First-principles data

Formula & Space group & System & Method & Remark & Result & measured \\
\hline
HgAgPTe4 & Pc & - & DFT-PBEsol & - & lowest optical phonon at the zone centre (negative if imaginary) 23.57 cm⁻¹ & - \\
Ta4Se3S5 & P3m1 & - & rVV10 & without LO-TO splitting & highest zone-center phonon 343 cm-1 & - \\
AlGa2ZnBa & I-4m2 & - & PET-MAD-S 1.6 (machine-learned potential) & without LO-TO splitting & highest zone-center phonon 256 cm-1 & - \\
TiAg2ZnS4 & I-4 & - & DFT (r2SCAN) & - & electron effective mass 0.84 m_e & - \\
TaB2 (tantalum diboride) & Pmmn & - & WC & - & density of states within about 0.2 eV of the Fermi level 0.482 states/eV per atom & - \\
Ni2PdSn & P4/mmm & - & DFT (r2SCAN) & doubtful: the average over energy may be far from the value at the Fermi level itself, and can even change the other way & density of states within about 0.4 eV of the Fermi level 0.719 states/eV per atom & - \\
CuLuSrS3 & Cmcm & - & DFT (r2SCAN) & - & elastic Debye temperature 249.1 K & - \\
zincblende SnGe & - & -0.75% biaxial strain in the (110) plane & hybrid DFT (HSE06) & - & density of states within about 0.2 eV of the Fermi level 0.004 states/eV per atom & - \\
RhMoW6 & Cmmm & - & r2SCAN+SOC & - & formation energy 0.12 eV/atom & - \\
AlGa4Sb4As & Imm2 & - & hybrid DFT (HSE06) & - & computed band gap 0.92 eV & - \\
WRu3O8 & Immm & - & DFT-PBEsol & - & formation energy -1.38 eV/atom & - \\
ZnNaCs2F6 & Fm-3m & at 4 GPa & AM05 & - & volume 15.5 Å³/atom & - \\
pyrite-type palladium diselenide & - & - & SG4 & without LO-TO splitting & highest zone-center phonon 194 cm-1 & PdSe2 (orthorhombic puckered pentagonal layered, Pbca): highest zone-centre phonon = 271.5 cm⁻¹ (300 K, Raman) \\
IrRu2Si3 & P4/mmm & - & PBEsol+SOC & - & density of states within about 0.2 eV of the Fermi level 0.514 states/eV per atom & - \\
KRb3I4 & Cmmm & - & DFT-PBEsol & without LO-TO splitting & highest zone-center phonon 103 cm-1 & - \\
PbMn4Ca2Ge3 & Amm2 & - & SOGGA & - & magnetic moment 0.83 μB/atom & - \\
MgPb2Se3 & P-3m1 & - & PET-OMAD-S (machine-learned potential) & - & bulk modulus 50 GPa & - \\
Si3Se4 & C2/m & - & BEEF-vdW & - & density of states within about 0.2 eV of the Fermi level 0.296 states/eV per atom & - \\
calcite-type zinc(II) carbonate & - & -3% biaxial strain in the (11-20) plane & HSE06+BSE & - & binding energy of the lowest direct exciton 1.548 eV; energy of the lowest bright exciton 6.021 eV; refractive index at 589 nm with excitons 1.849 & unstrained ZnCO3 (R-3c): refractive index = 1.7 \\
Pt5NiTi & P4/mmm & - & DFT-PBEsol & - & volume 15.1 Å³/atom & - \\
InPd3 & Pm-3m & +0.8% uniaxial strain along [110] & hybrid DFT (HSE06) & - & volume 16.1 Å³/atom & - \\
PbHf3O8 & Immm & -3% biaxial strain in the (001) plane & rev-vdW-DF2 & - & energy relative to the unstrained cell 39.10 meV/atom; mean in-plane stress, positive in tension -17.36 GPa & - \\
MgSe (magnesium selenide) & Cm & - & DFT-PBEsol & - & mean electronic relative permittivity 4.757; long-wavelength refractive index (mean over directions) 2.181 & MgSe (rock salt, Fm-3m): electronic permittivity = 5.9, refractive index = 2.44 (at 589 nm) \\
MgZn7SSe7 & P3m1 & - & PET-MAD-S 1.6 (machine-learned potential) & - & lowest optical phonon at the zone centre (negative if imaginary) 24.25 cm⁻¹ & - \\